First-principles data

Calculations on Ag2Cd (space group Immm, orthorhombic) with PET-OMat-S (machine-learned potential) yield a formation enthalpy of -0.1 eV per atom.
Calculations on a 2D sheet of 3R-niobium disulphide (space group R3m, rhombohedral) (1 ML) with rev-vdW-DF2 yield a formation enthalpy of -1.1 eV per atom.
With GGA-PBEsol, we obtain for MoWV2O8 (space group P1) (remark: doubtful: this method may have relaxed the cell to another structure than the given one) a formation enthalpy of -2.2 eV per atom.
Calculations on In2AlSb3 (space group P3m1, trigonal) with r2SCAN meta-GGA yield a formation enthalpy of -0.2 eV per atom.
Calculations on Sc3InN4 (space group R-3m, rhombohedral) with GGA-PBE (remark: doubtful: it includes the strain energy of another functional's geometry) yield a formation enthalpy of -1.5 eV per atom.
With GGA-PBEsol, we obtain for nickel disilicide (NiSi2) (space group P-3m1, trigonal) a formation enthalpy of -0.2 eV per atom. As measured, NiSi2 (Fm-3m) has a formation enthalpy of -86.5 kJ/mol (298 K).
With vdW-DF-C09, we obtain for SnGeBi4Te8 (space group C2/m, monoclinic) (remark: doubtful: it includes the strain energy of another functional's geometry) a formation enthalpy of -0.2 eV per atom.
With GGA-PBEsol, we obtain for TaNbAsP (space group Imm2) a formation enthalpy of -0.9 eV per atom.
Calculations on zinc-blende ZnO with TPSS (remark: doubtful: it includes the strain energy of another functional's geometry) yield a formation enthalpy of -1.4 eV per atom. As measured, ZnO (hexagonal, P63mc) has a formation enthalpy of -83.36 kcal/mol (298 K).
With rev-vdW-DF2, we obtain for TaMoSe4 (space group Cm) a formation enthalpy of -0.7 eV per atom.
With r²SCAN+rVV10, we obtain for Ni2Cu3Ag (space group Amm2, orthorhombic) (remark: doubtful: it includes the strain energy of another functional's geometry) a formation enthalpy of 0.1 eV per atom.
Calculations on Ga3AsSb2 (space group P3m1, trigonal) with MACE-MPA-0 (machine-learned potential) yield a formation enthalpy of -0.2 eV per atom.
Calculations on Pt2HgTe3 (space group P-3m1) with PET-OMat-S (machine-learned potential) yield a formation enthalpy of -0.4 eV per atom.
With GGA-PBEsol, we obtain for TlTiAsSe5 (space group P-1, triclinic) (remark: doubtful: it includes the strain energy of another functional's geometry) a formation enthalpy of -0.4 eV per atom.
Calculations on magnesium metagermanate (MgGeO3) (space group C2/m, monoclinic) with GGA-PBEsol yield a formation enthalpy of -2.1 eV per atom. In experiments on MgGeO3 (phase not stated), the formation enthalpy is -2.5046 eV/atom (298 K).
Calculations on KYCdAs2 (space group Cmc21, orthorhombic) with AM05 (remark: doubtful: it includes the strain energy of another functional's geometry) yield a formation enthalpy of -0.7 eV per atom.
Calculations on In2AlN2As (space group Cm, monoclinic) with DFT-LDA yield a formation enthalpy of -0.3 eV per atom.
Calculations on MgZnGeO4 (space group Imma, orthorhombic) with SevenNet-l3i5 (machine-learned potential) yield a formation enthalpy of -1.9 eV per atom.
With GGA-PBE, we obtain for δ′-dititanium nitride (space group I41/amd, tetragonal) a formation enthalpy of -1.4 eV per atom. When Ti2N (P42/mnm) is measured, the formation enthalpy is -397.4 kJ/mol (handbook value quoted as experimental).
With GGA-PBE, we obtain for MnPdSi (space group P-62m, hexagonal) (remark: doubtful: it includes the strain energy of another functional's geometry) a formation enthalpy of -0.4 eV per atom.
With optB86b-vdW, we obtain for WGeSi (space group I4mm, tetragonal) (remark: doubtful: it includes the strain energy of another functional's geometry) a formation enthalpy of -0.1 eV per atom.
Calculations on Al2In4P2As3Sb (space group P1, triclinic) with GGA-PBEsol (remark: doubtful: it includes the strain energy of another functional's geometry) yield a formation enthalpy of -0.2 eV per atom.
With PET-OMat-S (machine-learned potential), we obtain for rock-salt cesium chloride (space group Fm-3m, cubic) a formation enthalpy of -2.1 eV per atom. Experiment gives CsCl (Pm-3m) a formation enthalpy of -2.296 eV/atom (298.15 K, evaluated thermochemical data).
Calculations on CaMg3F8 (space group Pm-3m, cubic) with PET-MAD-S 1.6 (machine-learned potential) yield a formation enthalpy of -3.8 eV per atom.
With PBE+D3(BJ), we obtain for a 2D sheet of GaSBr (space group Pmmn, orthorhombic) (1 ML) a formation enthalpy of -0.7 eV per atom.
Calculations on TiTaO4 (space group Pmma) with GGA-PBEsol yield a formation enthalpy of -2.8 eV per atom.
With rVV10, we obtain for Pd2Se3S (space group P21, monoclinic) a formation enthalpy of -0.3 eV per atom.
With LAK, we obtain for a 2D sheet of GeBi2Se2Te2 (space group R3m, rhombohedral) (1 ML) (remark: doubtful: it includes the strain energy of another functional's geometry) a formation enthalpy of -0.1 eV per atom.
Calculations on Ti3Pt3GeSi2 (space group P-62m, hexagonal) with r2SCAN meta-GGA (remark: doubtful: it includes the strain energy of another functional's geometry) yield a formation enthalpy of -0.9 eV per atom.
Calculations on K8SbP5 (space group Amm2, orthorhombic) with GGA-PBE yield a formation enthalpy of -0.4 eV per atom.
With GGA-PBEsol, we obtain for Ge3STe2 (space group Cm) a formation enthalpy of -0.1 eV per atom.
With GGA-PBE, we obtain for sudburyite (palladium antimonide) a formation enthalpy of -0.3 eV per atom.